We ran PET-OMat-S (machine-learned potential) on L12 Cu3Ag [Pm-3m] and found that its G_Hill is 38.22 GPa, its Hill-averaged Young's modulus is 104.0 GPa, its elastic stiffness coefficient c11 is 150.5 GPa, its elastic stiffness coefficient c12 is 110.0 GPa, its elastic stiffness coefficient c44 is 58.35 GPa and its νH is 0.360. We ran DFT-PBE on Fe2RuBiO6 [R3] and found that its density of states within about 0.2 eV of the Fermi energy is 0.538 states/eV per atom, its spin polarization ratio near the Fermi energy is -91.45 % and its maximum spin magnetic moment on a single atom is 3.456 μB. We ran PET-MAD-S 1.6 (machine-learned potential) on AlScY6N8 [P2/m] (remark: without LO-TO splitting) and found that its highest Γ-point phonon frequency is 609 1/cm. We ran PET-MAD-S 1.6+D3(BJ) (machine-learned potential) on tetragonal SrZrO3 [I4/mcm] and found that its volume is 13.8 Å³ per atom. In experiments on SrZrO3 (Pnma), the volume is 13.79 Å³/atom (diffraction). When Zn2Co3O8 [P63mc] is calculated with HSE03, the calculated band-gap energy is 1.46 eV. When Ta4RuCo [P4/mmm] is calculated with DFT-PBEsol, the crystallographic density Dx is 13.67 g/cm³, the average nearest-neighbor distance is 2.576 Å, the unit cell dimension a is 4.222 Å, the lattice parameter c is 6.025 Å and the mean distance d_avg of the 9 nearest atoms from the Ta site is 2.804 Å. When GeSiCSn [P3m1] is calculated with DFT-PBEsol, the formation energy from the elements is 0.51 eV atom⁻¹. We ran DFT-r2SCAN on MnAl2O4F [P32] and found that its net magnetization is 0.50 Bohr magnetons per atom. When YKS2 [R-3m] is calculated with DFT-PBE, the calculated Eg (direct) is 3.047 eV. We ran PBE+D3(BJ) on SnTeSeO8 [P3m1] (keeping the SnMoTeO8 lattice) and found that its average nearest-neighbor distance is 1.772 Å and its mean distance d_avg of the 4 nearest atoms from the Se site is 1.676 Å. We ran revPBE on In2PSb [P3m1] (P3m1 order with 50% unlike pairs) (remark: doubtful: it includes the strain energy of another functional's geometry) and found that its E − E(P3m1 order, 25% unlike pairs) is 4.199 meV per atom. We ran PET-MAD-S 1.6 (machine-learned potential) on PtCu [Pm-3m] and found that its total energy with respect to the CuPt structure type is 59.70 meV per atom. When Ni12FeMn3 [P4/mmm] (ε_biax = +4.5% in the (001) plane) is calculated with RPBE, the density of states within about 0.4 eV of the Fermi energy is 0.900 states/eV per atom, the spin polarization ratio near the Fermi energy is -9.52 % and the maximum spin magnetic moment on a single atom is 3.272 μB. When In3Al3P4As2 [Cm] is calculated with DFT-PBEsol, the me* is 0.09 m_0. We ran PET-OMat-S (machine-learned potential) on beta′-RuNb and found that its volume is 16.1 Å³ per atom. Experiment gives RuNb (P4/mmm) a volume of 15.21 Å³/atom (diffraction). When InSb3STe2Se3 [Cm] is calculated with r²SCAN+D3(BJ) (remark: doubtful: it includes the strain energy of another functional's geometry), the formation energy from the elements is -0.25 eV atom⁻¹. We ran DFT-PBEsol on Hg3STe2 [P3m1] (+1.5% uniaxial strain along [0001]) and found that its volume is 31.7 Å³ per atom. When Al4InP5 [R3m] is calculated with DFT-PBE, the compression modulus is 77 GPa. When Hg2MgSeTe2 [Imm2] is calculated with PET-OMat-S (machine-learned potential), the G_Hill is 13.50 GPa and the Hill-averaged Young's modulus is 36.01 GPa. We ran DFT-PBE on V3Ta3Sb2 [Pmm2] and found that its volume is 17.0 Å³ per atom. We ran DFT-PBEsol on hafnium(IV) silicate (HfSiO4) [P2] and found that its volume is 15.4 Å³ per atom. As measured, HfSiO4 (I41/amd) has a volume of 10.73 Å³/atom (diffraction). When PbZrMn2O6 [R3] is calculated with DFT-PBEsol (remark: doubtful), the calculated band-gap energy is 0.61 eV. When NbHf2TiC4 [C2/m] is calculated with DFT-r2SCAN, the unit cell dimension a is 10.62 Å, the length of lattice vector b is 3.200 Å, the lattice parameter c is 5.538 Å, the crystallographic density Dx is 9.783 g/cm³, the average nearest-neighbor distance is 2.240 Å and the conventional unit cell angle β is 100.0 degrees. We ran DFT-PBEsol on Ta2W2CN3 [Imm2] (-1.2% uniaxial strain along [100]) and found that its volume is 10.4 Å³ per atom.